DFT results

| formula | symmetry | theory | result | observed |
|---|---|---|---|---|
| AlB2-type TiB2 | P6/mmm | r²SCAN | elastic stiffness c33 468.1 GPa; elastic stiffness c44 263.3 GPa; ω_max(Γ) of the simulation cell 893.8 1/cm; polycrystalline Poisson's ratio ν (Hill average) 0.117; longitudinal acoustic velocity (polycrystalline average) 11.70 km s⁻¹; S-wave velocity of the polycrystalline material 7.702 km s⁻¹ | C33 432 GPa (single crystal, dynamic resonance), C44 262.6 GPa (single crystal, 300 K), Poisson's ratio 0.11 (AlB2 type), longitudinal speed of sound 11.23 km/s (ceramic, hot pressed, 98.9% TiB2, 1% void fraction), transverse speed of sound 7300 m/s (ceramic, about 1% porous, ultrasonic) |
| Cl4 Cs2 I2 Sn1 | I4/mmm, No. 139 | PBEsol | elastic stiffness c33 11.47 GPa; elastic stiffness c44 5.76 GPa; ω_max(Γ) of the simulation cell 275.2 1/cm; polycrystalline Poisson's ratio ν (Hill average) 0.298; longitudinal acoustic velocity (polycrystalline average) 2.064 km s⁻¹; S-wave velocity of the polycrystalline material 1.107 km s⁻¹ | - |
| Cs1 F6 Rb1 Te1 | P3, No. 143 | PBEsol | elastic stiffness c33 27.53 GPa; elastic stiffness c44 10.92 GPa; polycrystalline Poisson's ratio ν (Hill average) 0.321; longitudinal acoustic velocity (polycrystalline average) 2.707 km s⁻¹; S-wave velocity of the polycrystalline material 1.390 km s⁻¹; elastic Debye temperature θD 174.2 K | - |
| Nb₂CSb MAX phase | - | PBEsol | elastic stiffness c33 284.2 GPa; elastic stiffness c44 116.5 GPa; polycrystalline Poisson's ratio ν (Hill average) 0.313; longitudinal acoustic velocity (polycrystalline average) 5.903 km s⁻¹; S-wave velocity of the polycrystalline material 3.082 km s⁻¹; elastic Debye temperature θD 411.6 K | - |
| N2 O1 Zr2 | I4/mmm, No. 139 | PBEsol | elastic stiffness c33 273.8 GPa; elastic stiffness c44 17.57 GPa; polycrystalline Poisson's ratio ν (Hill average) 0.386; longitudinal acoustic velocity (polycrystalline average) 6.974 km s⁻¹; S-wave velocity of the polycrystalline material 3.006 km s⁻¹; elastic Debye temperature θD 389.0 K | - |
| In1 O1 | I4/mmm, No. 139 | PBEsol | elastic stiffness c33 168.7 GPa; elastic stiffness c44 22.13 GPa; polycrystalline Poisson's ratio ν (Hill average) 0.380 | - |
| Cs2 S4 Sc1 Y1 | P3̄m1, No. 164 | PBEsol | elastic stiffness c33 100.0 GPa; elastic stiffness c44 27.70 GPa; polycrystalline Poisson's ratio ν (Hill average) 0.252; longitudinal acoustic velocity (polycrystalline average) 4.537 km s⁻¹; S-wave velocity of the polycrystalline material 2.613 km s⁻¹; elastic Debye temperature θD 290.6 K | - |
| TlAsSe2 | R3m | PBEsol | elastic stiffness c33 74.87 GPa; elastic stiffness c44 23.17 GPa; polycrystalline Poisson's ratio ν (Hill average) 0.286; longitudinal acoustic velocity (polycrystalline average) 3.229 km s⁻¹; S-wave velocity of the polycrystalline material 1.768 km s⁻¹; elastic Debye temperature θD 201.2 K | - |
| LaPtBiO6 | P312 | PBEsol | elastic stiffness c33 140.1 GPa; elastic stiffness c44 57.08 GPa; polycrystalline Poisson's ratio ν (Hill average) 0.339; longitudinal acoustic velocity (polycrystalline average) 4.909 km s⁻¹; S-wave velocity of the polycrystalline material 2.422 km s⁻¹; elastic Debye temperature θD 332.0 K | - |
| As1 Ge1 Ru2 Y1 | I4mm, No. 107 | HSE06 | elastic stiffness c33 251.7 GPa; elastic stiffness c44 74.03 GPa; polycrystalline Poisson's ratio ν (Hill average) 0.267; longitudinal acoustic velocity (polycrystalline average) 5.686 km s⁻¹; S-wave velocity of the polycrystalline material 3.206 km s⁻¹; elastic Debye temperature θD 410.5 K | - |
| Al2 B1 Ga4 Sb7 | R3m, No. 160 | PBEsol | elastic stiffness c33 117.6 GPa; elastic stiffness c44 28.80 GPa; polycrystalline Poisson's ratio ν (Hill average) 0.261; HV (empirical estimate) 4.813 GPa; longitudinal acoustic velocity (polycrystalline average) 4.346 km s⁻¹; S-wave velocity of the polycrystalline material 2.471 km s⁻¹ | - |
| Li1 Lu2 Nb1 O6 | R3, No. 146 | r²SCAN | elastic stiffness c33 83.15 GPa; elastic stiffness c44 55.15 GPa; polycrystalline Poisson's ratio ν (Hill average) 0.208; longitudinal acoustic velocity (polycrystalline average) 4.646 km s⁻¹; S-wave velocity of the polycrystalline material 2.821 km s⁻¹; elastic Debye temperature θD 398.5 K | - |